[LDA] WSSe (No. 6), +1.5% uniaxial strain along [001]: calculated minimum direct energy gap = 1.317 eV; vs expt.: WSSe (alloy, P63/mmc): optical gap 1.77 eV (1 layer, micro-photoluminescence peak)
[vdW-DF3-opt1] C3H9ClSi (No. 11), at 1 GPa: calculated Eg = 5.9 eV
[r2SCAN+rVV10] Sn2PtSe6 (No. 12), +2% biaxial strain in the (001) plane, other dimensions held: mean nearest-neighbour (NN) spacing = 2.610 Å, minimum distance from Sn to its nearest neighbors = 2.710 Å, longest Sn–X distance (X = first-shell neighbor) = 2.748 Å
[r2SCAN+D3(BJ)] C18H12N6NiS4 (No. 2), at 1 GPa: longest C–X distance (X = first-shell neighbor) = 1.404 Å, volume strain εV = -5.323 %
[HSE06+D3] C7H3F2As (No. 11) (remark: doubtful): orientationally averaged effective hole mass (harmonic average) = 3.016 mₑ
[PBEsol+U] MgV2O5 (No. 63): largest on-site spin moment = 1.032 μ_B
[r²SCAN] VZr2NbO8 (No. 35): E_f = -3.3 eV/atom
[PBEsol] Tl5HF4 (No. 12): atomic volume = 20 A^3/atom
[PBEsol] Ti5Ni4Al (No. 123): DOS near EF (about ±0.2 eV) = 1.208 states/eV per atom
[PBE0] NaPuCO5 (No. 194), +1.2% biaxial strain in the (11-20) plane: largest on-site spin moment = 2.432 μ_B
[SOGGA] WMo10 (No. 12): calculated Eg = 0.0 eV
[RPA@PBEsol] CoRu7 (Fm-3m) (remark: doubtful: it includes the strain energy of another functional's geometry): E_f = 0.1 eV/atom
[r2SCAN+SOC] Nb2TaIrO8 (No. 44): DOS near EF (about ±0.4 eV) = 0.327 states/eV per atom
[DD-r2SCANH] Zr2SOH2Br2 (No. 6): onset of the high-absorption region (α ≥ 10/μm) = 3.990 eV, R at 589 nm = 18.09 %, refractive index n (λ = 589 nm) = 2.480, extinction coefficient κ (λ = 589 nm) = 0.000, refractive index n (λ = 193 nm) = 2.691, extinction coefficient κ (λ = 193 nm) = 1.576
[r²SCAN] ordered Ga0.75Al0.25P0.25As0.75 (No. 156), +2% biaxial strain in the (10-10) plane: orientationally averaged effective hole mass (harmonic average) = 0.186 mₑ, energy difference ΔE with respect to the unstrained lattice = 8.873 meV per atom, average in-plane stress (tensile positive) = 3.191 GPa
[PET-OMat-S+D3(BJ) (machine-learned potential)] ordered In0.5Ga0.25Al0.25N (No. 38), +1% uniaxial strain along [100], other dimensions held: energy difference ΔE with respect to the unstrained lattice = 1.142 meV per atom, stress along the uniaxial loading direction (positive for tension) = 2.745 GPa
[r2SCAN+rVV10] Zr3TiSe2Te6 (P2/m): atomic volume = 29 A^3/atom
[optB88-vdW] Ca2Rh (Fm-3m): DOS near EF (about ±0.2 eV) = 0.769 states/eV per atom, average band velocity magnitude at EF = 4.005 10⁵ m/s
[LDA] Cr2TaHfC4 (P2/m) (remark: not the ground state; doubtful: it includes the strain energy of another functional's geometry): E_f = -0.2 eV/atom
[HSE06] huanzalaite (MgWO4): electron band mass = 2.20 mₑ
[HSE06] W2ZnC (No. 166) (remark: doubtful: it includes the strain energy of another functional's geometry): E_f = 0.2 eV/atom
[HSE06+D3] β-acetonitrile (C2H3N) (Cmc21), +4.5% uniaxial strain along [010]: avg. transverse strain εT = -1.139 %
[LMBJ] SiO2 (P6222), +2.4% uniaxial strain along [0001], other dimensions held: calculated Eg = 8.8 eV; vs expt.: unstrained SiO2 (phase not stated): band gap 9.0 eV (300 K)
[r²SCAN] Cu2HgSnS4 (No. 5): ΔE relative to the I-42m configuration = 3.790 meV per atom
[PBEsol] hexagonal La2O2S: calculated Eg = 3.0 eV
[HSE06] HgN4H8Cl2 (No. 12): mass density = 3.405 g/cc, mean nearest-neighbour (NN) spacing = 1.297 Å, lattice parameter a = 9.424 Å, lattice constant b = 8.242 Å, c = 4.403 Å, cell angle beta (conventional cell) = 106.8 degrees
[optB88-vdW] Hf2RePt (No. 123): calculated Eg = 0.0 eV
[PBEsol] Ag2MnSeO6 (No. 146), spins up-up-down: largest on-site spin moment = 2.592 μ_B, E − E(FM start) = 1.554 meV per Mn atom
[HSE06] Fe10CoPt (No. 2): calculated Eg = 0.0 eV
[PBEsol] CsErSe2 (No. 166): DOS near EF (about ±0.2 eV) = 1.404 states/eV per atom, average band velocity magnitude at EF = 0.416 10⁵ m/s, degree of spin polarisation around EF = -91.13 %, largest on-site spin moment = 2.699 μ_B
[LDA] C5H5BrClN (No. 29), at 0.5 GPa: electron band mass = 3.03 mₑ
[v2-sregTM] FeNi2Ga (No. 139), on the lattice of FePt2Ga: DOS near EF (about ±0.2 eV) = 1.069 states/eV per atom, average band velocity magnitude at EF = 2.544 10⁵ m/s, degree of spin polarisation around EF = -62.88 %, largest on-site spin moment = 3.055 μ_B